* SnSi$_2$Ge$_3$ in I$\bar{4}$m2, +1% (001) biaxial strain: LDA (remark: without LO-TO splitting) top zone-centre optical mode 389 cm-1
* rhombohedral germanium telluride, pressure: 3 GPa: LDA lowest ω$_{opt}$(Γ) (< 0 if imaginary) 73.78 cm-1
* PbSiC$_2$ in P$\bar{4}$m2, in the SnSiC$_2$ lattice: r2SCAN+SOC computed E$_g$^dir 1.546 eV
* Mo$_2$Se$_3$Te, free-standing 2D crystal: PBE average nearest-neighbor distance 2.574 Å, distance between the outermost atomic planes 3.553 Å, cell parameter a 3.378 Å, b-axis length 5.839 Å, mean bond length between the Mo site and its 6 nearest neighbours 2.592 Å
* rubidium scandium hafnium oxide RbScHf$_2$O$_6$ in Amm2: MACE-MPA-0+D3(BJ) (machine-learned potential) formation energy from the elements -3.32 eV/atom
* ScGaN2 in R-3m: r2SCAN average volume per atom 10.4 Å^3/atom
* calcite-type indium borate in R$\bar{3}$c: PET-OMat-S (machine-learned potential) average volume per atom 10.9 Å^3/atom [experiment: volume 10.36 Å³/atom (296 K, diffraction)]
* ZrPCl in P3m1, +1.6% biaxial (0001) strain at constant perpendicular cell length: PBE+D3(BJ) E(ε) − E(0) 4.246 meV atom⁻¹, ⟨σ$_∥$⟩ (tension positive) 1.910 GPa
* NiCo2Se4 in Fd-3m, on the lattice of NiCo2S4: PBEsol density of states within about 0.4 eV of the Fermi energy 0.324 states/eV per atom
* Mg2SnGeO6 in R3: LDA computed E$_g$ 3.44 eV
* CdI2-type rhodium ditelluride: r2SCAN+rVV10 density of states within about 0.2 eV of the Fermi energy 0.525 states/eV per atom, average Fermi velocity 6.535 10⁵ m/s
* In$_4$Se$_3$S in P3m1: LDA (remark: doubtful: the gap is so narrow that the bands may be inverted) average electron effective mass 0.06 m_e
* strontium calcium titanium oxide Sr$_2$CaTi$_3$O$_9$ in Cmmm: LDA cell parameter a 5.439 Å, b-axis length 16.30 Å, cell length c 3.845 Å, density 4.899 g cm⁻³, average nearest-neighbor distance 2.076 Å
* La$_5$Pb$_3$ intermetallic in P6$_3$/mcm, in the La$_5$Sn$_3$ lattice: PBE density of states within about 0.4 eV of the Fermi energy 1.075 states/eV per atom
* WTa$_7$ intermetallic in P2/m: PET-OMat-S (machine-learned potential) lowest ω$_{opt}$(Γ) (< 0 if imaginary) 61.99 cm-1
* In4AlP5 in Imm2, -2.4% biaxial strain in the (100) plane: PET-OMat-S (machine-learned potential) average volume per atom 24.4 Å^3/atom
* Ni$_5$Ge$_2$Si$_3$ in C2/m: LDA (remark: doubtful: it includes the strain energy of another functional's geometry) formation energy from the elements -0.32 eV/atom
* silver aluminum gallium selenide Ag$_2$AlGaSe$_4$ in I$\bar{4}$: HSE06@PBE computed E$_g$ 1.78 eV
* In$_2$AlNSb$_2$ in P3m1: MACE-MPA-0 (machine-learned potential) bulk elastic modulus 51 GPa
* aluminum antimonide in I$\bar{4}$m2: LDA (remark: doubtful: the cell is unstable against strain in DFT) elastic stiffness constant C$_{11}$ 65.93 GPa, elastic stiffness constant C$_{12}$ 95.60 GPa, elastic stiffness constant C$_{13}$ 49.52 GPa, elastic stiffness constant C$_{33}$ 85.36 GPa, elastic stiffness constant C$_{44}$ 25.13 GPa
* copper zinc indium selenide CuZn$_2$InSe$_4$ in I$\bar{4}$2m, pressure: 1 GPa: PET-MAD-S 1.6+D3(BJ) (machine-learned potential) lowest ω$_{opt}$(Γ) (< 0 if imaginary) 60.72 cm-1
* yttrium gallium aluminum nitride Y$_3$Ga$_2$AlN$_6$ in Cm: PBE average electron effective mass 0.25 m_e
* IrMn in P4/mmm: rSCAN (remark: not the ground state) computed E$_g$ 0.00 eV
* bismuth niobate in Cmmm: PBEsol harmonic mean of the directional hole effective masses 0.355 m_e, arithmetic mean of the Voigt and Reuss shear moduli 61.13 GPa, Hill-averaged Young's modulus 163.1 GPa